Calculated properties

* TaNbC2 (P-6m2), +2.4% biaxial strain in the (11-20) plane, other dimensions held: PBE calculated band gap 0.00 eV
* FeCo (P-6m2, #187): WC density of states within about 0.2 eV of the Fermi level 1.615 states/eV per atom, mean Fermi velocity 2.200 10⁵ m/s, spin polarisation near the Fermi level -51.03 %, largest spin moment on one atom 2.310 μB; vs lab value: FeCo (Pm-3m): ordered moment 2.9 μB (for Fe, ordered alloy, neutron diffraction and magnetometer)
* ordered SnHf<sub>0.5</sub>Ti<sub>0.5</sub>O<sub>3</sub> (Amm2, #38): LAK hole mass (harmonic mean over directions) 0.520 m_e
* Be<sub>2</sub>CaGe<sub>2</sub> (P4/nmm, #129): PET-OMAD-S (machine-learned potential) volume 15.5 Å³ per atom; vs lab value: volume 16.03 Å³/atom (diffraction)
* orthorhombic NiTiSi, -2% biaxial strain in the (001) plane: PBE density of states within about 0.4 eV of the Fermi level 0.537 states/eV per atom, energy relative to the unstrained cell 11.51 meV/atom, mean in-plane stress, positive in tension -6.917 GPa
* Ho2RhCoNi2 (Pnma): PBE lattice constant a 6.721 Å, lattice constant b 3.819 Å, lattice constant c 15.66 Å
* fluorite-type CoSi2 (Fm-3m): PET-OMat-S (machine-learned potential) lowest optical phonon at the zone centre (negative if imaginary) 319.4 cm⁻¹
* SnZrPb<sub>2</sub>O<sub>6</sub> (P4/mmm, #123): MACE-MPA-0 (machine-learned potential) lowest optical phonon at the zone centre (negative if imaginary) -151.4 cm⁻¹
* ordered In<sub>0.5</sub>Ga<sub>0.25</sub>Al<sub>0.25</sub>Sb (R3m, #160), -0.5% uniaxial strain along [11-20]: PBE volume 33.2 Å³ per atom
* NiCoScO<sub>4</sub> (Pmc2<sub>1</sub>, #26): r2SCAN magnetic moment 0.57 μB per atom
* ordered Si<sub>0.25</sub>Ge<sub>0.75</sub>O<sub>2</sub> (C2, #5): PBEsol calculated smallest direct gap 3.746 eV
* CsTlI3 (#221): LDA density 5.492 g/cm³, mean distance to the nearest neighbour 3.254 Å, lattice constant a 6.010 Å, mean distance from the I site to its 2 nearest neighbours 3.005 Å